First-principles data

D022 TaAl3 [I4/mmm], at 9 GPa
functional: AM05
density of electronic states g(E) within roughly 0.2 eV on either side of the Fermi level: 0.141 states/eV per atom

B31 nickel monosilicide
functional: DFT-r2SCAN
density of electronic states g(E) within roughly 0.2 eV on either side of the Fermi level: 0.264 states/eV per atom

PtMo2Ta [P4_2/mmc]
functional: r²SCAN+SOC
density of electronic states g(E) within roughly 0.2 eV on either side of the Fermi level: 1.081 states/eV per atom

columbium (Nb), external pressure of 10 GPa
functional: DFT (LDA)
density of electronic states g(E) within roughly 0.2 eV on either side of the Fermi level: 1.387 states/eV per atom
average Fermi velocity: 6.042 10⁵ m/s
Drude ħω_p (rms average over x, y and z): 9.983 eV
(ρλ)_avg over directions: 3.654 10⁻¹⁶ Ω m²
experimental value: Nb (Im-3m) at ambient pressure: plasma energy 7.21 eV (from infrared Drude fit, optical), product of resistivity and mean free path 3.7 10⁻¹⁶ Ω m² (the empirical constant of Goodman and Kuhn)

fcc Ca [Fm-3m], at 3 GPa
functional: WC
remark: doubtful: the average over energy may be far from the value at the Fermi level itself, and can even change the other way
density of electronic states g(E) within roughly 0.2 eV on either side of the Fermi level: 1.136 states/eV per atom

TaC2 [P6/mmm], using the TaB2 cell parameters
functional: WC
density of electronic states g(E) within roughly 0.2 eV on either side of the Fermi level: 0.481 states/eV per atom
average Fermi velocity: 7.925 10⁵ m/s

BaSn5 [P6/mmm]
functional: DFT-PBEsol
density of electronic states g(E) within roughly 0.2 eV on either side of the Fermi level: 0.483 states/eV per atom
Drude ħω_p (rms average over x, y and z): 5.353 eV
unscreened plasma energy in the basal plane: 5.130 eV
c-axis Drude plasma frequency: 5.773 eV
(ρλ)_avg over directions: 15.09 10⁻¹⁶ Ω m²
ρλ figure of merit for basal-plane transport: 15.72 10⁻¹⁶ Ω m²

CrB-type vanadium monoboride [Cmcm]
functional: DFT-PBE
density of electronic states g(E) within roughly 0.2 eV on either side of the Fermi level: 0.300 states/eV per atom
average Fermi velocity: 3.881 10⁵ m/s

delta′-NbN [P63/mmc], -1.2% biaxial strain in the (0001) plane
functional: revPBE
density of electronic states g(E) within roughly 0.2 eV on either side of the Fermi level: 0.185 states/eV per atom
average Fermi velocity: 4.646 10⁵ m/s

Ge5Sn [I-4m2]
functional: DFT-PBE
remark: doubtful
density of electronic states g(E) within roughly 0.2 eV on either side of the Fermi level: 0.057 states/eV per atom

alpha-Sn [Fd-3m], +1.6% biaxial strain in the (110) plane
functional: r²SCAN+SOC
density of electronic states g(E) within roughly 0.2 eV on either side of the Fermi level: 0.051 states/eV per atom

TaSiC2 [P-4m2]
functional: DFT (LDA)
density of electronic states g(E) within roughly 0.2 eV on either side of the Fermi level: 0.527 states/eV per atom
average Fermi velocity: 3.958 10⁵ m/s

AlAgTi2 [I4/mmm], using the Ti2CuAl cell parameters
functional: DFT-PBE
density of electronic states g(E) within roughly 0.2 eV on either side of the Fermi level: 1.135 states/eV per atom
average Fermi velocity: 3.284 10⁵ m/s
maximum site-projected spin moment: 0.000 μB

Zr2RuC [P63/mmc]
functional: DFT-PBE
density of electronic states g(E) within roughly 0.2 eV on either side of the Fermi level: 0.677 states/eV per atom

tetragonal caesium superoxide [I4/mmm], under biaxial strain of +3% in the (110) plane, other dimensions fixed
functional: DFT-r2SCAN
density of electronic states g(E) within roughly 0.2 eV on either side of the Fermi level: 2.278 states/eV per atom
average Fermi velocity: 0.814 10⁵ m/s
Drude ħω_p (rms average over x, y and z): 1.632 eV
(ρλ)_avg over directions: 15.10 10⁻¹⁶ Ω m²
energy relative to the unstrained structure: 7.601 meV atom⁻¹
mean biaxial stress (tension positive): 1.446 GPa

B2 BePd [Pm-3m]
functional: DFT-PBE
density of electronic states g(E) within roughly 0.2 eV on either side of the Fermi level: 0.418 states/eV per atom
average Fermi velocity: 6.003 10⁵ m/s
GH: 64.88 GPa
E_VRH: 173.3 GPa
C11: 239.6 GPa
C12: 143.7 GPa

AuAg2Ge [F-43m], using the Li2AuGe cell parameters
functional: PBEsol+D3(BJ)
density of electronic states g(E) within roughly 0.2 eV on either side of the Fermi level: 0.232 states/eV per atom
average Fermi velocity: 9.062 10⁵ m/s

γ-CuTi-type AgTi, under biaxial strain of +3% in the (001) plane, other dimensions fixed
functional: PBE+rVV10L
density of electronic states g(E) within roughly 0.2 eV on either side of the Fermi level: 0.463 states/eV per atom
mean biaxial stress (tension positive): 6.289 GPa

AlB2-type YB2 [P6/mmm], at 6 GPa
functional: BLYP
density of electronic states g(E) within roughly 0.2 eV on either side of the Fermi level: 0.319 states/eV per atom
average Fermi velocity: 5.922 10⁵ m/s
Drude ħω_p (rms average over x, y and z): 5.068 eV
unscreened plasma energy in the basal plane: 5.248 eV
c-axis Drude plasma frequency: 4.687 eV
(ρλ)_avg over directions: 11.89 10⁻¹⁶ Ω m²

metallic silver (Ag), biaxially strained by -3% in the (001) plane
functional: WC
density of electronic states g(E) within roughly 0.2 eV on either side of the Fermi level: 0.257 states/eV per atom
average Fermi velocity: 14.52 10⁵ m/s
Drude ħω_p (rms average over x, y and z): 9.348 eV
unscreened plasma energy in the basal plane: 9.339 eV
c-axis Drude plasma frequency: 9.364 eV
(ρλ)_avg over directions: 8.374 10⁻¹⁶ Ω m²
experimental value: unstrained Ag (Fm-3m): plasma energy 9 eV, plasma energy 9.01 eV, plasma energy 9 eV (approximate, Drude plasma energy)

CuAl [R-3m]
functional: DFT-PBE
density of electronic states g(E) within roughly 0.2 eV on either side of the Fermi level: 0.310 states/eV per atom
average Fermi velocity: 9.510 10⁵ m/s
Drude ħω_p (rms average over x, y and z): 8.300 eV
unscreened plasma energy in the basal plane: 8.713 eV
c-axis Drude plasma frequency: 7.407 eV
(ρλ)_avg over directions: 7.577 10⁻¹⁶ Ω m²

ditantalum boride (Ta2B) [P-3m1]
functional: DFT-PBE
density of electronic states g(E) within roughly 0.2 eV on either side of the Fermi level: 0.746 states/eV per atom
average Fermi velocity: 3.856 10⁵ m/s

LaZn [Pm-3m]
functional: revTPSS
density of electronic states g(E) within roughly 0.2 eV on either side of the Fermi level: 0.971 states/eV per atom
average Fermi velocity: 4.534 10⁵ m/s

tetragonal LaC2 [I4/mmm]
functional: DFT-PBEsol
density of electronic states g(E) within roughly 0.2 eV on either side of the Fermi level: 0.327 states/eV per atom
average Fermi velocity: 7.478 10⁵ m/s
GH: 36.11 GPa
E_VRH: 96.89 GPa
C11: 142.6 GPa
C12: 93.29 GPa